compound & symmetry & system & measured & functional & result \\
\hline
tetragonal CsAuBr3 perovskite & - & - & a = 7.759, c = 11.308 Å (tetragonal distorted perovskite, powder X-ray diffraction) & r²SCAN & unit cell dimension a 7.793 angstrom; c-axis lattice parameter 11.496 angstrom \\
TbPO4 & I41/amd & - & a = 6.932, c = 6.061 Å (xenotime, single crystal, single-crystal X-ray diffraction) & r²SCANh & unit cell dimension a 6.912 angstrom; c-axis lattice parameter 6.033 angstrom \\
Pb7O4(BO3)Br3 & #15 & - & - & revTPSS & unit cell dimension a 16.246 angstrom; lattice constant b 8.986 angstrom; c-axis lattice parameter 21.425 angstrom; unit cell parameter beta 97.41 ° \\
cubic CaTiO3 & Pm-3m & - & a = 3.81 Å (E2_1 (perovskite type)) & AM05 & unit cell dimension a 3.845 angstrom \\
cesium tellurium iodide (Cs2TeI6) & #225 & - & - & PBE+D3 & formation energy -0.8 eV per atom \\
KCu4AsS4 & #4 & - & - & HSE06+D3 & formation energy -0.5 eV per atom \\
alpha-lithium orthoborate & - & - & static permittivity = 5 (ceramic, microwave frequency) & BLYP & static relative permittivity 7 \\
alpha-strontium phosphate & - & - & volume = 12.69 Å³/atom (diffraction) & rVV10 & cell volume per atom 13 A^3/atom \\
Cs2ZnGe3Te8 & #19 & - & a = 8.134, b = 13.114, c = 18.826 Å (293 K, diffraction, on the paper's own axes) & LAK & unit cell dimension a 8.395 angstrom; lattice constant b 13.817 angstrom; c-axis lattice parameter 19.412 angstrom \\
YAu3 & #59 & - & - & r²SCAN+rVV10 & atomization energy per atom 4.70 eV per atom \\
YNiSi3 & Cmmm & - & - & LDA & formation energy -0.8 eV per atom \\
alpha-molybdenum trioxide & #62 & after r2SCAN+rVV10 structural relaxation & band gap = 3.03 eV (orthorhombic, powder, UV-vis diffuse reflectance) & HSE06 with spin-orbit coupling & theoretical energy gap 3.3 eV \\
half-Heusler LuPtBi & #216 & - & Debye temperature = 190 K (cubic half-Heusler, calorimetric, specific heat) & LAK & longitudinal acoustic velocity (vL) 3.42 km/s; shear-wave speed 1.85 km/s; Debye temperature 209 K \\
NiSO4·H2O & C2/c & - & - & r²SCANh & G_iso 34.7 GPa; isotropic Young's modulus 89.2 GPa; orientation-averaged Poisson's ratio 0.286; c11 168 GPa; c12 72.4 GPa; c13 40.7 GPa \\
wurtzite GaN & P63mc & - & static permittivity = 9 (hexagonal, 298 K) & B3LYP & static relative permittivity 10 \\
YAuGe & P63mc & - & - & r²SCAN+rVV10, corrected for spin-orbit coupling & formation energy -0.9 eV per atom \\